Calculated properties

Crystal	measured	Functional	Elastic constant C12 [GPa]	Elastic constant C44 [GPa]	Largest spin moment on one atom [μB]	Poisson's ratio (Hill average)	Longitudinal speed of sound in a polycrystal [km/s]	Transverse speed of sound in a polycrystal [km/s]
fcc cobalt	C12 160 GPa (298 K), C44 92 GPa (298 K), Poisson's ratio 0.337 (β (fcc), 298 K); Co (P63/mmc): longitudinal speed of sound 5.88 km/s (293 K), transverse speed of sound 3.1 km/s (293 K); Co (cubic close-packed (fcc), nanocrystalline, Fm-3m): ordered moment 1.8 μB (film, 21.6 nm, for Co, 300 K, SQUID magnetometry)	revPBE	157.7	137.7	1.776	0.288	6.077	3.317